Calculated properties

HSE06 run on RbCl2 (I4/mmm, no. 139), +3% biaxial strain in the (110) plane finished: computed band gap = 4.3 eV
r2SCAN run on Pd4AuNiSn4 (Pm, no. 6) finished: computed band gap = 0.0 eV
MACE-MPA-0 (machine-learned potential) run on RbInI4O12 (C2, no. 5) finished: mean atomic volume = 19 A^3/atom
HSE06 run on ordered AlP0.5As0.5 (Pmn2_1, no. 31), -1.2% uniaxial strain along [010] finished: computed minimum vertical band gap = 2.282 eV, directionally averaged hole effective mass (harmonic mean) = 0.403 mₑ
r2SCAN run on Zr4Pd4In2BiSb (I-4, no. 82), +1.5% biaxial strain in the (001) plane, other dimensions held finished: strain energy = 8.083 meV per atom, direction-averaged in-plane stress σip (positive for tension) = 3.842 GPa
v2-sregTM run on Ba2Pt4CuGe3 (P-4m2) finished: mean density of states in a window of roughly ±0.2 eV centred on EF = 0.571 states/eV per atom
MACE-MPA-0 (machine-learned potential) run on Zr2TiMoSi4 (Pm, no. 6) (remark: without LO-TO splitting) finished: top zone-centre optical mode = 378 cm⁻¹
HSE06 run on HfFeAs (P-62m), on the lattice of NbFeAs (remark: doubtful: it relaxed to a cell whose proportions differ from the given one's by over 8%) finished: computed band gap = 0.0 eV
PBEsol+DMFT run on Fe7Pd9 (I4/mmm, no. 139), +1% biaxial strain in the (110) plane (remark: not the ground state) finished: highest long-lived on-site d-electron moment in the paramagnetic (PM) phase = 2.853 μB, maximum equal-time d-shell moment = 2.981 μB
HSE06 run on CuAgBiO3 (Pc) finished: computed minimum vertical band gap = 0.424 eV
HSE06 run on PbMn2Cl6 (P-31m, no. 162), -2% uniaxial strain along [0001] finished: net magnetic moment μ = 1.1 μB/atom
r2SCAN run on ZrCrSb (Pnma, no. 62) finished: net magnetic moment μ = 0.0 μB/atom
MACE-MPA-0 (machine-learned potential) run on W4Cr9 (R-3m, no. 166), -2.4% biaxial strain in the (0001) plane finished: mean atomic volume = 13 A^3/atom
vdW-DF3-opt1 run on indium(I) selenide (Fmm2, no. 42), on the lattice of In2Te finished: computed band gap = 0.0 eV
r2SCAN run on CuZnP2O7 (C2/c) finished: directionally averaged hole effective mass (harmonic mean) = 1.950 mₑ, highest spin moment of any atom = 0.727 μB, configurational energy (C2 ordering taken as zero) = -1.580 meV per atom
r²SCAN+D3(BJ) run on C5H4N2O2 (P21/m) finished: cell parameter a = 5.934 angstrom, cell length c = 7.423 angstrom, crystallographic density Dx = 1.667 g/cm3, ⟨dNN⟩ = 1.155 angstrom, lattice angle β of the conventional cell = 111.4 deg [expt.: a = 6.008, b = 6.352, c = 7.483 Å (single crystal, 293 K, single-crystal X-ray diffraction, on the paper's own axes)]
r2SCAN run on PbHfSiO5 (C2/c) finished: computed band gap = 3.9 eV
HSE06 run on Ta2Ir5RuGe4 (I4/mmm, no. 139), +2.4% biaxial strain in the (001) plane, other dimensions held finished: computed band gap = 0.0 eV
SevenNet-0 (machine-learned potential) run on YbPd2Pt (P4/mmm) finished: compression modulus = 128 GPa
CHGNet 0.3.0 (machine-learned potential) run on manganese aluminum boride MAB phase, -1% uniaxial strain along [001] finished: mean atomic volume = 9 A^3/atom [expt.: unstrained Mn2AlB2 (Cmmm): volume 9.35 Å³/atom (diffraction)]
r2SCAN run on Ta3PdNi2 (P4/mmm, no. 123) finished: E_f = -0.2 eV atom⁻¹
HSE06 run on PbHOBr (P6_3mc, no. 186) finished: conduction-band effective mass = 0.45 mₑ
r2SCAN run on ordered AlAs0.8Sb0.2 (Imm2, no. 44), +1.2% biaxial strain in the (001) plane finished: mean atomic volume = 24 A^3/atom
SCAN run on Ba2WInO6 (Fm-3m, no. 225) (remark: doubtful: the average over energy may be far from the value at the Fermi level itself, and can even change the other way) finished: mean density of states in a window of roughly ±0.2 eV centred on EF = 0.804 states/eV per atom